DFT results

When GeS2 (I-42d) is calculated with HSE06, the average volume per atom is 25 A^3/atom. Experiment gives it a volume of 22.88 Å³/atom (diffraction).
We ran r²SCAN+rVV10 on BaMnAsF (P4/nmm) and found that its B0 is 56 GPa.
When wurtzite AlN (P6_3mc) is calculated with r²SCAN+rVV10, the flatness of the equilibrium crystal habit is 1, the Wulff area fraction of the main facet family is 39 % and the surface energy weighted by Wulff facet area fractions is 2.97 J/m².
We ran r²SCAN on Zn2SiTe4 (I-42m) and found that its B0 is 33 GPa.
We ran r²SCAN on RbNaTe5 (Cm) and found that its elastic shear modulus is 6 GPa and its modulus of elasticity is 15 GPa.
When Y3MgAl2 (P-3m1) is calculated with r²SCAN, the surface energy of the most stable facet and termination is 1.10 J/m² and the work function of the most stable termination of the lowest-energy surface is 3.93 eV.
We ran r²SCAN on MgPd7Si2 (I4/mmm) and found that its average volume per atom is 15 A^3/atom.
We ran r²SCAN on NbPd2Pt (I4/mmm) and found that its average volume per atom is 15 A^3/atom.
We ran the study of a defect (r²SCAN, against HSE06's band edges) on Pd on Al's site in zinc-blende AlP (F-43m) and found that its energy of formation of the defect with the Fermi energy at the gap centre, in the growth limit that favours it is 2.55 eV.
We ran r²SCAN on interstitial K (K_i) in Sc2O3 (R-3c) and found that its change in total magnetic moment of the cell on adding one K atom is 1 Bohr magnetons.
When NiPdGe2(110) surface (Pmc2_1) (spin-restricted) is calculated with r²SCAN, the electron work function is 4.7 eV.
When GaAlN2 (P3m1) is calculated with AFQMC on the volume (with the RPA's size correction), the volume from auxiliary-field quantum Monte Carlo is 10.99 A^3/atom, the ΔV/V (AFQMC − DFT) is 0.8 % and the bulk modulus K calculated with AFQMC is 199 GPa.
We ran r²SCAN+rVV10 on α-quartz GeO2 (spin-restricted) and found that its calculated density is 4.39 g cm⁻³ and its cohesive energy of the solid is 5.05 eV/atom. Experiment gives GeO2 (hexagonal, P3121) a cohesive energy of 4.9094 eV per atom (0 K). Experiment gives GeO2 (quartz form, P3121) a density of 4.2797 g/cm³ (X-ray).
We ran r²SCAN on Li as a dilute alloying solute in Ta2Nb5Co6 (R-3m) and found that its enthalpy of dissolution per Li atom is 0.93 eV, its solution enthalpy ΔH_sol of Li at the solid solubility limit is 0.93 eV and its Li-induced volume change per dopant atom is -4.6 Å3.
We ran r²SCAN on interstitial Na (Na_i) in antifluorite Mg2Ge (Fm-3m) and found that its relaxation volume Ω_rel of an interstitial sodium atom is 11.0 Å3 and its change in total magnetic moment of the cell on adding one Na atom is 0.00 Bohr magnetons.
We ran r²SCAN on Sr2NiMoO6 (I4/m) and found that its highest magnetic moment on any atom is 1.64 Bohr magnetons, its net magnetization is 0.00 T and its energy advantage of parallel spin alignment over the best alternative arrangement is -33 meV per magnetic atom. As measured, Sr2NiMoO6 (I4/m) has an ordered moment of 1.88 μB (for Ni, 20 K, neutron powder diffraction).